| Crystal | Symmetry | Case | experiment | Functional | Remark | Result |
|---|---|---|---|---|---|---|
| zinc cadmium niobium oxide (ZnCdNb₂O₇) | Imma | - | - | DFT-PBEsol | - | enthalpy of formation -2.11 eV per atom |
| C₃Si₂Ti | P3m1 | +3% [0001] uniaxial strain | - | DFT-PBE | - | ⟨ε⊥⟩ -0.497 % |
| SSe₃SiSn | P3m1 | - | - | PET-MAD-S 1.6+D3(BJ) (machine-learned potential) | - | elastic constant C44 9.43 GPa; Poisson's ratio (Voigt–Reuss–Hill average) 0.269 |
| silver cadmium aluminum telluride (AgCd₂AlTe₄) | Amm2 | - | - | DFT-PBEsol | - | relative energy E_rel (reference: Pmm2 ordering) -14.69 meV per atom |
| B2 AlFe | - | under biaxial strain of +2% in the (001) plane | unstrained AlFe (Pm-3m): ordered moment = 0 μB (for Fe) | DFT (r2SCAN) | - | average DOS within approximately ±0.2 eV of the Fermi level 1.036 states/eV per atom; average Fermi velocity 3.418 10⁵ m/s; DOS spin polarization near EF -65.63 %; highest spin magnetic moment among all atomic sites 2.131 μB |
| CaMoO2S | P4/mmm | - | - | MACE-MPA-0 (machine-learned potential) | - | Hill shear modulus 39.09 GPa; E_VRH 103.4 GPa; elastic constant C11 272.1 GPa; elastic constant C12 137.1 GPa; elastic constant C13 13.87 GPa; elastic constant C33 122.8 GPa |
| potassium zinc sulfide (K₆ZnS₄) | P6₃mc | +1.5% [112̄0] uniaxial strain | - | DFT-PBEsol | - | electron effective mass 0.35 mₑ |
| C₂N₃Nb₄Ta | P6̄m2 | - | - | PET-OMat-S (machine-learned potential) | - | B0 294 GPa |
| Pt2Si | I4/mmm | +3.6% biaxial strain in the (110) plane, other dimensions held | - | MACE-MPA-0 (machine-learned potential) | doubtful; without LO-TO splitting | highest-frequency Γ mode without LO–TO splitting 261 1/cm |
| GeS₄Sb₂ | R3̄m | under biaxial strain of -1% in the (0001) plane | - | rVV10 | - | V/N 23.1 Å³/atom |
| zinc sulfide (ZnS) | P3m1 | under biaxial strain of -2.4% in the (0001) plane | unstrained ZnS (16-layer polytype, P63mc): volume = 19.78 Å³/atom (diffraction) | DFT (r2SCAN) | - | V/N 18.9 Å³/atom |
| strontium ruthenium iron oxide (Sr₂RuFeO₆) | P4/mmm | +1.5% [110] uniaxial strain | - | DFT-PBEsol | - | total magnetic moment per atom 0.48 μB per atom |
| Tl-2201 (Ba₂CuO₆Tl₂) | I4/mmm | +4.5% [110] uniaxial strain | - | DFT (r2SCAN) | - | calculated electronic band gap 0.00 eV |
| TaNbS2F4 | P4/mmm | - | - | DFT-PBEsol | - | average DOS within approximately ±0.2 eV of the Fermi level 0.434 states/eV per atom |
| tantalum niobium carbide (TaNbC₂) | P3̄m1 | - | - | DFT-PBE | - | ρ 11.00 g cm⁻³; average nearest-neighbor distance 2.237 angstrom; a-axis lattice constant 3.169 angstrom; unit-cell parameter c 15.52 angstrom |
| Cd2HgF6 | P-3m1 | +3% biaxial strain in the (0001) plane | - | DFT (r2SCAN) | - | strain energy Es 6.664 meV per atom; average in-plane normal stress (+ tensile, − compressive) 2.779 GPa |
| InGaP2 | P3m1 | - | - | DFT-PBEsol | - | V/N 22.7 Å³/atom |
| Tb2Ni2Cd | P4/mbm | - | - | DFT-PBE | - | enthalpy of formation -0.43 eV per atom |
| tin tungsten telluride (SnWTe₄) | P3m1 | - | - | rev-vdW-DF2 | - | enthalpy of formation 0.12 eV per atom |
| MnAuNiIn | F-43m | - | - | DFT-PBE | - | average DOS within approximately ±0.4 eV of the Fermi level 0.561 states/eV per atom; DOS spin polarization near EF -28.61 %; highest spin magnetic moment among all atomic sites 3.606 μB |
| cubic SrZrO3 | Pm-3m | - | SrZrO3 (Pnma): Poisson's ratio = 0.25 | DFT-PBE | - | Poisson's ratio (Voigt–Reuss–Hill average) 0.251; longitudinal wave velocity of the polycrystalline aggregate 7.305 km/s; polycrystalline transverse sound velocity 4.214 km/s; Debye temperature from elastic wave velocities 568.7 K |
| potassium phosphide (K₃P) | P6₃/mmc | - | - | DFT (LDA) | - | Hill shear modulus 9.73 GPa; E_VRH 25.15 GPa; elastic constant C11 36.44 GPa; elastic constant C12 17.81 GPa; elastic constant C13 7.13 GPa |
| thorium ruthenium germanide (ThRu₂Ge₂) | I4/mmm | ε = +1.6% along [110], all other strain components zero | - | DFT (r2SCAN) | - | average DOS within approximately ±0.2 eV of the Fermi level 0.436 states/eV per atom; strain energy Es 4.300 meV per atom; σ_uniaxial (tensile > 0) 4.667 GPa |
| Ba3HfSn2O9 | P4/mmm | +1% uniaxial strain along [110] | - | PET-MAD-S 1.6 (machine-learned potential) | - | V/N 14.3 Å³/atom |
| Ni3Al | Fm-3m | - | - | DFT-PBEsol | doubtful | average DOS within approximately ±0.2 eV of the Fermi level 0.749 states/eV per atom |
| manganese niobium oxide (MnNb₂O₆) | P4₂/mnm | -0.8% [110] uniaxial strain | - | DFT-PBEsol | - | ⟨ε⊥⟩ 0.117 % |
| Cd₄S₃Te | R3̄m | - | - | DFT (r2SCAN) | - | ρ 6.319 g cm⁻³; average nearest-neighbor distance 2.775 angstrom; a-axis lattice constant 3.954 angstrom; unit-cell parameter c 39.22 angstrom; mean Cd-site bond distance (CN = 6) 2.811 angstrom |
| InNPSc | P3m1 | - | - | WC | - | calculated minimum direct energy gap 0.904 eV |
| titanium molybdenum silicide (TiMoSi₄) | Amm2 | under biaxial strain of +2.4% in the (100) plane | - | DFT (LDA) | - | average DOS within approximately ±0.2 eV of the Fermi level 0.594 states/eV per atom |
| scandium aluminum oxide (ScAlO₃) | Cm | - | ScAlO3 (Pnma): volume = 9.30 Å³/atom (293 K, diffraction) | MACE-MPA-0 (machine-learned potential) | - | V/N 11.0 Å³/atom |
| As₄In₆NP | Pmm2 | under biaxial strain of -2.4% in the (001) plane | - | DFT-PBE | - | V/N 26.1 Å³/atom |
| TaAl intermetallic | P4/mmm | fixed VAl cell | - | WC | doubtful | average Fermi velocity 5.773 10⁵ m/s |